| crystal | symmetry | case | expt. | functional | mean atomic volume [Å3/atom] |
|---|---|---|---|---|---|
| CaPtGa6 | P4/mmm | +1% biaxial strain in the (001) plane | - | DFT-PBEsol | 19.0 |
| InScY$_2$N$_4$ | #47 | - | - | DFT (r2SCAN) | 13.5 |
| Zn$_2$CuCaSe$_4$ | #121 | - | - | PET-OMat-S (machine-learned potential) | 25.6 |
| orthorhombic SnTi$_3$ | - | P = 12 GPa | - | hybrid DFT (HSE06) | 16.3 |
| AlZr$_2$O | #194 | - | - | PBEsol+U | 15.7 |
| scandium aluminate | #148 | - | ScAlO3 (Pnma): volume = 9.30 Å³/atom (diffraction) | AM05 | 9.8 |
| mercury sulfide | #160 | - | HgS (F-43m): volume = 25.05 Å³/atom (diffraction) | AM05 | 26.0 |
| Hg$_2$Mg$_3$SeTe$_4$ | #160 | +2% (0001) biaxial strain | - | DFT-PBEsol | 33.2 |
| FeK$_2$Se$_2$ | #72 | - | - | PET-OMat-S (machine-learned potential) | 29.9 |
| Sc$_6$Y$_2$SbAs$_7$ | #44 | - | - | DFT (r2SCAN) | 22.3 |
| lithium orthoantimonate | #139 | - | Li3SbO4 (P2/c): volume = 9.49 Å³/atom (293 K, diffraction) | DFT (r2SCAN) | 9.1 |
| MoTiSe$_2$Te$_2$ | #156 | +1.6% (0001) biaxial strain | - | r²SCAN+rVV10 | 24.6 |
| SnTiCa$_2$PN$_3$ | #6 | +2.4% (001) biaxial strain | - | hybrid DFT (HSE06) | 15.6 |
| La3RuPb | Pm-3m | - | - | DFT-PBEsol | 31.3 |
| NbHf$_3$O$_8$ | #65 | +4.5% strain applied along the [010] axis | - | PET-MAD-S 1.6 (machine-learned potential) | 11.0 |
| Li$_2$GeBr$_4$ | #139 | - | - | BEEF-vdW | 31.2 |